Simulation summary

crystal  space group  system  theory  remark  result  experimental value
KRh₂VO₆  Cmc2₁, orthorhombic  -  r2SCAN+U  -  formation energy -1.6 eV/atom  -
GeNb₂O₅S  Cc, monoclinic  -  r2SCANh  -  calculated band gap 1.8 eV  -
silica  I-42d, tetragonal  temperature: 300  Boltzmann equation in PET-MAD, on a structure that the potential relaxed and DFT didn't  -  share of the lattice thermal conductivity that is tunnelling between modes at 300 K by the Boltzmann equation in a learned potential 4.59 %; share of the heat-carrying phonons' scattering that is by four-phonon collisions at 300 K by the Boltzmann equation in a learned potential 23.2 %; free path beyond which half of the heat is carried at 300 K by the Boltzmann equation in a learned potential 12.8 nm; lattice thermal conductivity along a at 300 K by the Boltzmann equation in a learned potential 14.06 W/(m K); lattice thermal conductivity along b at 300 K by the Boltzmann equation in a learned potential 14.06 W/(m K); lattice thermal conductivity along c at 300 K by the Boltzmann equation in a learned potential 11.10 W/(m K)  SiO2 (quartz, P3121): thermal conductivity 7.25 W/(m K) (in the basal plane, 273 K); SiO2 (α-quartz, P3121): thermal conductivity 12.1 W/(m K) (single crystal, along c)
1T-tin disulfide  -  -  r2SCAN+rVV10  -  calculated least direct gap 2.20 eV  smallest direct gap 2.88 eV (CdI2 type, single crystal, forbidden direct transitions, optical absorption)
CuAu-ordered In₀.₅Al₀.₅As  P-4m2, tetragonal  -  HSE  -  calculated least direct gap 1.53 eV; calculated band gap with spin-orbit coupling 1.42 eV  -
ordered Ga₁.₅Al₀.₅O₃  Pna2₁, orthorhombic  -  HSE  -  calculated band gap 4.7 eV  Ga1.5Al0.5O3 (alloy, monoclinic beta, C2/m): band gap 5.15 eV (film, XPS energy loss onset)
AgAlSi₂As₄  I-4, tetragonal  carriers: holes  a thermal average over PBEsol's bands (fitted to HSE06's, with spin-orbit coupling)  -  holes' conductivity mass on HSE06's bands 0.603 mₑ  -
tetragonal perovskite TiSnO3  P4mm  -  r²SCAN  -  hydrostatic piezoelectric coefficient 28.7 pC/N; least principal strain coefficient in a field along the polar axis -1.7 pC/N; largest piezoelectric shear coefficient 174.5 pC/N; largest coupling of a shear thickness vibration 53.5 %  -
Ba₆Gd₂Te₃O₁₈  R-3m, rhombohedral  temperature: 300  Boltzmann equation in the hybrid HSE06  -  mean width of the phonons, as a share of their frequency, in HSE06 at 300 K 4.5 %; share of the lattice thermal conductivity that is tunnelling between modes at 300 K by the Boltzmann equation in HSE06 38.82 %  -
CdGa₂SiN₄  Pmn2₁, orthorhombic  temperature: 300  Boltzmann equation in r2SCAN+rVV10  -  mean lattice thermal conductivity in r2SCAN with dispersion forces at 300 K 39.5 W/(m K); lattice thermal conductivity in its worst direction at 300 K by the Boltzmann equation in r2SCAN 34.40 W/(m K); ratio of the best direction's lattice thermal conductivity to the worst's at 300 K by the Boltzmann equation in r2SCAN 1.26; mean width of the phonons, as a share of their frequency, at 300 K by the Boltzmann equation in r2SCAN 0.51 %; share of the lattice thermal conductivity that is tunnelling between modes at 300 K by the Boltzmann equation in r2SCAN 0.29 %  -
Na₆Cu₃Ti₂GeO₁₂  C2/m, monoclinic  -  r2SCANh  the magnetic order is undecided  largest atomic moment 0.71 μB; magnetisation 0.14 T  -
TiSnWO6  P21/c  -  r²SCAN  -  volume 12 Å³/atom  -
Hf₂B₂N  P6₃/mmc, hexagonal  -  r²SCAN  -  shear modulus 202 GPa; Young's modulus 484 GPa  -
BaScSb  P4/nmm, tetragonal  -  r2SCAN+rVV10  -  spin polarisation of the current, negative for the minority spin 63 %; root-mean-square Fermi velocity 2.56 10⁵ m/s; lowest plasma frequency of any direction 1.62 eV; resistivity times mean free path 47.8 10⁻¹⁶ Ω m²; resistivity times mean free path, along the best axis 46.7 10⁻¹⁶ Ω m²; resistivity times mean free path, along the worst axis 50.3 10⁻¹⁶ Ω m²  -
Li₂Ti₃Pd₂CuIn₃  I-4m2, tetragonal  (101)-oriented surface  r²SCAN  may be polar  surface energy 1.5 J/m2  -
Zr2NbAl  Cmcm  (110) surface  r²SCAN  -  surface energy 1.8 J/m2  -
TiRuTe  F-43m, cubic  temperature: 300, bands: hse06, carriers: holes, doping: 19  phonons at Γ and the response to a field (r2SCAN)  -  static permittivity, as AMSET was given it 29.3; polar phonon's effective energy 37 meV  -
RbBiO₃  Pn-3, cubic  -  r²SCAN  -  net magnetic moment 0.0 μB/atom  -
phosphorus trifluoride  Pnma, orthorhombic  -  the Bethe-Salpeter equation for an X-ray absorption spectrum (on r2SCAN's bands)  -  cross-section at the first peak of the P K edge by the Bethe-Salpeter equation 1.27 Mb  -
Nb₅C₄N  C2/m, monoclinic  -  r²SCAN  -  density 7.83 g/cm³; cohesive energy 7.49 eV/atom; states at Fermi level 0.381 per eV per atom  -
beta-iron tetraphosphide  -  (001)-oriented surface, spin-unpolarized  r²SCAN  may be polar  surface energy 1.1 J/m2  -
gadolinium oxide  Pnma, orthorhombic  -  HSE06, on the structure from r2SCAN  -  electronic permittivity 4.37  Gd2O3 (phase not stated): electronic permittivity 4.4 (from n squared)
K₂AuAsS₄  P2₁/m, monoclinic  (10-1)-oriented surface  r2SCAN+rVV10  -  ionization energy 4.5 eV  -
CuAu-ordered silver indium sulfide  -  -  r2SCAN+rVV10  -  bulk modulus 63 GPa  AgInS2 (chalcopyrite, I-42d): bulk modulus 54.1 GPa